Formula & Symmetry & Case & Theory & Remark & Result & lab value \\
\hline
RuSi2 & Fm-3m & on the lattice of CoSi2 & revPBE & - & density of states at the Fermi energy 0.705 states/eV per atom; stiffness matrix element C11 283.6 GPa; stiffness matrix element C12 328.8 GPa; stiffness matrix element C44 -57.47 GPa & - \\
LaGa2 & P6/mmm, #191 & - & PW91 & - & density of states N(E) averaged over approximately E_F ± 0.2 eV 0.538 states/eV per atom; Fermi-surface average of v_F 4.710 10⁵ m/s; Hill-averaged shear modulus G_H 51.19 GPa; E_VRH 122.8 GPa; stiffness matrix element C11 151.6 GPa; stiffness matrix element C12 40.91 GPa & - \\
B4 MgO & - & ε = -2.4% along [1-100], all other strain components zero & PBE0@PBE & - & calculated min. direct gap 5.984 eV & unstrained MgO (Fm-3m): band gap = 7.8 eV (direct) \\
NbW2Ta & P2/m, #10 & - & r2SCAN & - & atomic volume 16.8 Å3/atom & - \\
Co4PtNi2Al & R-3m, #166 & - & optB88-vdW & - & magnetic moment 0.82 Bohr magnetons per atom & - \\
Mg2SnSiAs4 & I-4 & -1% biaxial strain in the (110) plane & PET-OMAD-S (machine-learned potential) & - & atomic volume 25.1 Å3/atom & - \\
TaSi4Ge5 & I-4m2, #119 & - & GFN1-xTB (tight binding) & without LO-TO splitting & maximum zone-center phonon frequency (no LO-TO splitting) 343 cm^-1 & - \\
Mn2FeTe3 & R-3c, #167 & biaxial ε_∥ = -3%, (0001) plane & PET-OMat-S (machine-learned potential) & doubtful: it relaxed to a cell whose proportions differ from the given one's by over 8% & energy relative to the unstrained structure 9.896 meV per atom; mean in-plane stress σ_∥ (positive = tensile) -2.366 GPa & - \\
Co2Si & P6_3/mmc, #194 & P = 3 GPa & PBE & - & density of states N(E) averaged over approximately E_F ± 0.2 eV 0.904 states/eV per atom & - \\
Ga3AlO6 & Cm, #8 & biaxial ε_∥ = -1.5%, (010) plane & PBEsol & - & atomic volume 10.0 Å3/atom & - \\
NaLa2FeO6 & R-3 & -1% biaxial strain in the (11-20) plane & PBEsol & - & calculated electronic band gap 0.68 eV & - \\
Pb2CO2 & I-4m2 & - & MACE-MPA-0+D3(BJ) (machine-learned potential) & doubtful: the cell is unstable against strain in DFT & stiffness matrix element C11 130.3 GPa; stiffness matrix element C12 69.62 GPa; stiffness matrix element C13 60.54 GPa; stiffness matrix element C33 116.9 GPa; stiffness matrix element C44 -373.7 GPa & - \\
HfZrVTe6 & P3m1, #156 & - & LDA & - & density of states N(E) averaged over approximately E_F ± 0.2 eV 0.511 states/eV per atom; spin polarization P close to the Fermi level 31.81 %; maximum atom-resolved spin moment 1.151 Bohr magnetons & - \\
Cs2AgSbI6 & P4/mmm, #123 & P = 6 GPa & PET-OMat-S (machine-learned potential) & - & atomic volume 36.7 Å3/atom & - \\
TiNbGe2Si2 & C2, #5 & [100] axis strained uniaxially by +1% & PBEsol & - & first-shell Ge bond distance (max.) 3.287 angstrom; average transverse strain -0.160 % & - \\
ZnSn2O3 & - & ultrathin sheet & r²SCAN+rVV10 & - & CBM effective mass 0.57 mₑ & - \\
In2GaAlN4 & Cm, #8 & biaxial ε_∥ = +1%, (001) plane & PBE & - & atomic volume 13.6 Å3/atom & - \\
Ag3Cu2NiSb2 & Amm2 & - & PBEsol & - & atomic volume 16.3 Å3/atom & - \\
elpasolite Cs2LiLaCl6 & - & under +1.5% shear between [001] and [110] & r2SCAN & without LO-TO splitting & maximum zone-center phonon frequency (no LO-TO splitting) 275 cm^-1 & - \\
HfCo5NiGe6 & Cmm2, #35 & - & SevenNet-l3i5 (machine-learned potential) & - & E_f -0.35 eV atom⁻¹ & - \\
Ba3In2O6 & I4/mmm, #139 & - & CHGNet 0.3.0+D3(BJ) (machine-learned potential) & - & atomic volume 17.7 Å3/atom & volume = 17.33 Å³/atom (diffraction) \\
InGaAsCl & R3m & - & optB88-vdW & - & E_f -0.47 eV atom⁻¹ & - \\
ScAlN2 & P3m1 & - & PET-OMAD-S (machine-learned potential) & - & E_f -1.55 eV atom⁻¹ & - \\
Mo2S3Se & P21/m & +1.5% uniaxial strain along [010] & GFN1-xTB (tight binding) & doubtful: it relaxed to a cell whose proportions differ from the given one's by over 8% & CBM effective mass 0.83 mₑ & - \\
zinc-blende GaN & F-43m, #216 & [111] axis strained uniaxially by +1% & GFN1-xTB (tight binding) & - & atomic volume 13.0 Å3/atom & unstrained GaN (P63mc): volume = 11.52 Å³/atom (diffraction) \\
GaSe & - & ultrathin sheet & PBEsol & - & conduction band minimum below the vacuum level 3.74 eV & - \\
HfZrS4 & P2/m, #10 & under +4.5% shear between [010] and [100] & PBE+D3(BJ) & - & min. optical phonon freq. at Γ (imag. as negative) 64.19 cm^-1 & - \\
Hf3Al3C5 & P6_3/mmc, #194 & P = 6 GPa & PBEsol & - & density of states N(E) averaged over approximately E_F ± 0.4 eV 0.082 states/eV per atom & - \\
Sc3GaAlN5 & R3m, #160 & - & PBE & - & min. optical phonon freq. at Γ (imag. as negative) 98.18 cm^-1; ⟨ε_∞⟩ 8.991; n_∞ (orientational average) 2.998 & - \\
Au & Im-3m & - & WC & - & Fermi-surface average of v_F 13.90 10⁵ m/s; stiffness matrix element C11 160.2 GPa; stiffness matrix element C12 170.7 GPa; stiffness matrix element C44 68.46 GPa & - \\
Sc2TaNbO8 & Pnc2, #30 & - & PBEsol & - & atomic volume 11.5 Å3/atom & - \\
InGaAlAs3 & P3m1 & on the lattice of InGaAlP3 & PBEsol & doubtful & ⟨ε_∞⟩ 11.82; n_∞ (orientational average) 3.439 & - \\